{"formula": "L12 CrPt3", "sg": "Pm-3m", "case": "+3% biaxial strain in the (110) plane", "xc": "DFT-PBEsol", "theoretical density [g/cm3]": 17.69, "average nearest-neighbor distance [Å]": 2.675, "shortest Pt nearest-neighbour distance [Å]": 2.675, "first-shell Pt bond distance (max.) [Å]": 2.811, "perpendicular strain ε_⊥ along the (110) normal [%]": -1.976}
{"formula": "Cr2FeN", "sg": "P6_3/mmc", "xc": "PET-OMat-S (machine-learned potential)", "remark": "without LO-TO splitting", "maximum zone-center phonon frequency (no LO-TO splitting) [cm-1]": 627}
{"formula": "Ca3RuS6", "sg": "R-3c", "xc": "AM05", "density of states within about 0.4 eV of the Fermi energy [states/eV per atom]": 0.661}
{"formula": "Pb2YSbO6", "sg": "Fm-3m", "case": "on the lattice of Ba2YSbO6", "xc": "DFT-r2SCAN", "theoretical E_g [eV]": 2.8}
{"formula": "BiO2", "sg": "C2/c", "case": "-3% biaxial strain in the (100) plane", "xc": "HLE16", "theoretical E_g [eV]": 1.6, "observed": "unstrained BiO2 (C2/c): optical gap = 2.0 eV (at an unstated temperature)"}
{"formula": "manganese silicon telluride", "sg": "P-31c", "case": "at 6 GPa", "xc": "DFT-PBEsol", "remark": "not the ground state", "density of states within about 0.4 eV of the Fermi energy [states/eV per atom]": 0.640, "spin polarisation in the vicinity of the Fermi level [%]": -17.09, "largest on-site spin moment [Bohr magnetons]": 3.117, "observed": "Mn3Si2Te6 (P-31c) at ambient pressure: ordered moment = 4.55 μB (for Mn, neutron diffraction)"}
{"formula": "Nb3PtS6Se2", "sg": "P3m1", "xc": "MACE-MPA-0 (machine-learned potential)", "remark": "doubtful: it includes the strain energy of another functional's geometry", "formation energy from the elements [eV atom⁻¹]": -0.8}
{"formula": "Pt7LiCu4", "sg": "Pmm2", "case": "on the lattice of Ni7LiCu4", "xc": "DFT-PBEsol", "average nearest-neighbor distance [Å]": 2.386, "mean bond length between the Pt site and its 12 nearest neighbours [Å]": 2.500}
{"formula": "CrAu7", "sg": "P4/mmm", "xc": "DFT-PBEsol", "formation energy from the elements [eV atom⁻¹]": 0.0}
{"formula": "BaZnAsF", "sg": "P4/nmm", "xc": "LDA (VWN)", "remark": "doubtful: the gap is so narrow that the bands may be crossed or inverted", "theoretical min. direct gap [eV]": 0.139}
{"formula": "Ti4CuNi", "sg": "P4/mmm", "case": "at 4 GPa", "xc": "r2SCAN+rVV10", "average volume per atom [Å3/atom]": 14}
{"formula": "Cs2PdSe2", "sg": "Immm", "xc": "DFT-r2SCAN", "average volume per atom [Å3/atom]": 33}
{"formula": "Mo2WPd3AlGe2", "sg": "Pm", "xc": "DFT-r2SCAN", "average volume per atom [Å3/atom]": 15}
{"formula": "Cu5Au5Sn2", "sg": "P2", "case": "at 10 GPa", "xc": "HSEsol", "density of states within about 0.4 eV of the Fermi energy [states/eV per atom]": 0.218}
{"formula": "K2ZrTaC6", "sg": "Fm-3m", "case": "on the lattice of K2ZrTaO6", "xc": "rSCAN", "density of states within about 0.2 eV of the Fermi energy [states/eV per atom]": 0.527}
{"formula": "ZnGa2GeN4", "sg": "I-42m", "xc": "DFT-HSE06", "theoretical min. direct gap [eV]": 3.041, "observed": "ZnGa2GeN4 (alloy, P63mc): band gap = 3.02 eV"}
{"formula": "WPtCu", "sg": "I4mm", "xc": "PET-OMat-S (machine-learned potential)", "formation energy from the elements [eV atom⁻¹]": 0.1}
{"formula": "Y2NiPdGe", "sg": "Imm2", "xc": "DFT-r2SCAN", "formation energy from the elements [eV atom⁻¹]": -0.8}
{"formula": "SrSb4", "sg": "P2_1/c", "xc": "DFT-HSE06", "theoretical min. direct gap [eV]": 1.034}
{"formula": "Hf2CN4", "sg": "P-3m1", "case": "+1% biaxial strain in the (0001) plane", "xc": "GLLB-SC", "average electron effective mass [m₀]": 0.91}
{"formula": "C17H10N5O8Se4", "sg": "P-1", "xc": "PBEsol+D3(BJ)", "directionally averaged hole effective mass (harmonic mean) [m₀]": 2.359}
{"formula": "Sn13C", "sg": "I-4m2", "xc": "DFT-PBEsol", "density of states within about 0.4 eV of the Fermi energy [states/eV per atom]": 0.218}
{"formula": "Ca2OF2", "sg": "P-3m1", "xc": "DSH", "theoretical E_g [eV]": 8.8}
{"formula": "NaAg2AlCl6", "sg": "R3", "case": "+0.8% biaxial strain in the (10-10) plane", "xc": "DFT-PBEsol", "average electron effective mass [m₀]": 0.33}
{"formula": "SrCaLa2Ag2Te6", "sg": "Pm", "xc": "DFT-r2SCAN", "average volume per atom [Å3/atom]": 33}
{"formula": "W5Ta", "sg": "P4/mmm", "case": "-2% biaxial strain in the (001) plane", "xc": "DFT-PBEsol", "density of states within about 0.2 eV of the Fermi energy [states/eV per atom]": 0.408, "strain energy [meV atom⁻¹]": 22.70, "mean in-plane stress σ_∥ (positive = tensile) [GPa]": -11.68}
{"formula": "SnZrO3", "sg": "Amm2", "case": "+0.5% biaxial strain in the (010) plane", "xc": "HSE06+BSE", "index of refraction at 589 nm (excitons included)": 2.603}
{"formula": "MnFePt2Ni2", "sg": "P2", "xc": "PET-OMat-S (machine-learned potential)", "remark": "doubtful", "average volume per atom [Å3/atom]": 13}
{"formula": "Sn5SSe3Te", "sg": "I4mm", "case": "on the lattice of Pb5SSe3Te", "xc": "DFT-PBEsol", "remark": "doubtful: the gap is so narrow that the bands may be crossed or inverted", "theoretical min. direct gap [eV]": 0.169}
{"formula": "NpGe3", "sg": "P4/mmm", "xc": "DFT-PBEsol", "net spin moment [μB per atom]": 0.0}
{"formula": "Rb2GeClBr3", "sg": "Immm", "xc": "DFT-PBEsol", "remark": "without LO-TO splitting", "maximum zone-center phonon frequency (no LO-TO splitting) [cm-1]": 127}
{"formula": "CdHg2Zn2Se5", "sg": "R3m", "xc": "DFT (LDA)", "theoretical E_g [eV]": 0.0}